{"compound": "cristobalite-type aluminum phosphate", "space_group": "I-4, no. 82", "method": "r2SCAN meta-GGA", "hole conductivity effective mass (directional harmonic mean) [m_e]": 4.394, "polycrystalline shear modulus in the Voigt-Reuss-Hill approximation [GPa]": 22.91, "Hill-averaged Young's modulus [GPa]": 50.59, "stiffness matrix element C11 [GPa]": 68.79, "stiffness matrix element C12 [GPa]": -28.34, "expt.": "AlPO4 (berlinite, P3121): shear modulus 33 GPa (single crystal, 298 K, isotropic average)"}
{"compound": "In2GaP3", "space_group": "Imm2, no. 44", "system": "+0.8% strain applied along the [010] axis", "method": "DFT (PBEsol)", "hole conductivity effective mass (directional harmonic mean) [m_e]": 0.145, "strain-induced change in total energy [meV/atom]": 0.461, "tension-positive uniaxial stress [GPa]": 0.802}
{"compound": "anti-Ruddlesden-Popper Ca4P2O", "system": "(110)-plane biaxial strain: +2.25%, cell clamped out of plane", "method": "rev-vdW-DF2", "hole conductivity effective mass (directional harmonic mean) [m_e]": 0.402, "strain-induced change in total energy [meV/atom]": 10.09, "⟨σ∥⟩ (tension positive) [GPa]": 3.146}
{"compound": "K3NaTe2O6", "space_group": "P-3, no. 147", "method": "r2SCAN+D4", "hole conductivity effective mass (directional harmonic mean) [m_e]": 2.041}
{"compound": "CrBr3 (chromium tribromide)", "space_group": "R-3, no. 148", "system": "-1% biaxial strain parallel to (0001)", "method": "vdW-DF-C09", "hole conductivity effective mass (directional harmonic mean) [m_e]": 2.716, "maximum site-projected spin moment [Bohr magnetons]": 3.056, "expt.": "unstrained CrBr3 (rhombohedral layered, R-3): ordered moment 2.74 μB (for Cr, 6 K, neutron powder diffraction)"}
{"compound": "Sc2In3GaN6", "space_group": "Cm, no. 8", "system": "+2.4% biaxial strain parallel to (001)", "method": "DFT-LDA", "remark": "doubtful", "hole conductivity effective mass (directional harmonic mean) [m_e]": 0.782}
{"compound": "Cd3SiGe2N6", "space_group": "C2/m, no. 12", "system": "at the lattice parameters of Zn3SiGe2N6", "method": "r2SCAN meta-GGA", "remark": "doubtful", "hole conductivity effective mass (directional harmonic mean) [m_e]": 0.583}
{"compound": "SiC", "space_group": "P63/mmc", "method": "GFN1-xTB (tight binding)", "remark": "doubtful", "hole conductivity effective mass (directional harmonic mean) [m_e]": 1.696, "expt.": "SiC (phase not stated): hole mass 1 m_e (mean value)"}
{"compound": "Tl2SeBr6", "space_group": "Fm-3m, no. 225", "method": "r2SCAN meta-GGA", "remark": "doubtful", "hole conductivity effective mass (directional harmonic mean) [m_e]": 1.154}
{"compound": "wurtzite magnesium oxide", "space_group": "P63mc, no. 186", "system": "at the lattice parameters of ZnO", "method": "DFT (PBEsol)", "hole conductivity effective mass (directional harmonic mean) [m_e]": 1.040, "polycrystalline shear modulus in the Voigt-Reuss-Hill approximation [GPa]": 49.01, "Hill-averaged Young's modulus [GPa]": 130.0, "stiffness matrix element C11 [GPa]": 198.9, "stiffness matrix element C12 [GPa]": 102.4, "expt.": "MgO (Fm-3m): Young's modulus 310 GPa (at room temperature, on a single crystal); MgO (periclase, Fm-3m): shear modulus 131 GPa (298 K, isotropic aggregate (VRH))"}
{"compound": "Hf2ZrTiO8", "space_group": "I-42m, no. 121", "method": "r2SCAN meta-GGA", "hole conductivity effective mass (directional harmonic mean) [m_e]": 1.645}
{"compound": "SiWO5", "space_group": "Pm, no. 6", "system": "+0.5% biaxial strain parallel to (001)", "method": "DFT (PBE)", "remark": "doubtful", "hole conductivity effective mass (directional harmonic mean) [m_e]": 3.664}
{"compound": "Cs2SrV4O12", "space_group": "P4/mmm, no. 123", "system": "+1.5% strain applied along the [001] axis", "method": "DFT (PBEsol)", "hole conductivity effective mass (directional harmonic mean) [m_e]": 2.903, "strain-induced change in total energy [meV/atom]": 0.670, "tension-positive uniaxial stress [GPa]": 0.905}
{"compound": "Ag3PO4", "space_group": "C2/c", "system": "-1% biaxial strain in the (010) plane", "method": "DFT (PBE)", "hole conductivity effective mass (directional harmonic mean) [m_e]": 1.561, "strain-induced change in total energy [meV/atom]": 0.666, "⟨σ∥⟩ (tension positive) [GPa]": -0.616}
{"compound": "t-hafnium oxide", "system": "at p = 8 GPa", "method": "rSCAN", "hole conductivity effective mass (directional harmonic mean) [m_e]": 0.975}
{"compound": "In2AsAlN4", "space_group": "Pm", "method": "TPSS", "remark": "doubtful: this method may have relaxed the cell to another structure than the given one", "hole conductivity effective mass (directional harmonic mean) [m_e]": 0.590}
{"compound": "cubic cesium antimonide", "system": "+1.2% strain applied along the [110] axis", "method": "RPBE", "remark": "doubtful", "hole conductivity effective mass (directional harmonic mean) [m_e]": 0.740}
{"compound": "CaPbTi2O6", "space_group": "I-42m, no. 121", "method": "SCAN", "remark": "doubtful", "hole conductivity effective mass (directional harmonic mean) [m_e]": 1.334}
{"compound": "SrScCuS3", "space_group": "Cmcm, no. 63", "system": "at the lattice parameters of SrLuCuS3", "method": "r2SCAN+rVV10", "hole conductivity effective mass (directional harmonic mean) [m_e]": 0.679}
{"compound": "ordered PbS0.5Se0.5", "space_group": "Pmmn, no. 59", "method": "DFT (PBE)", "remark": "doubtful", "hole conductivity effective mass (directional harmonic mean) [m_e]": 0.140}
{"compound": "Mg2PI", "space_group": "R3m, no. 160", "method": "vdW-DF-cx", "remark": "doubtful", "hole conductivity effective mass (directional harmonic mean) [m_e]": 0.445}
{"compound": "CsRbCd2F6", "space_group": "Fm-3m, no. 225", "system": "+2% strain applied along the [111] axis", "method": "DFT (PBE)", "remark": "doubtful", "hole conductivity effective mass (directional harmonic mean) [m_e]": 1.023}
{"compound": "Ba2YNbO6 (BYNO)", "space_group": "P4/mmm, no. 123", "method": "DFT (PBE)", "remark": "doubtful: the gap is so narrow that the bands may be inverted", "hole conductivity effective mass (directional harmonic mean) [m_e]": 0.735}
{"compound": "HfSi3C4", "space_group": "P3m1", "system": "at 5 GPa", "method": "GFN1-xTB (tight binding)", "remark": "doubtful", "hole conductivity effective mass (directional harmonic mean) [m_e]": 3.583}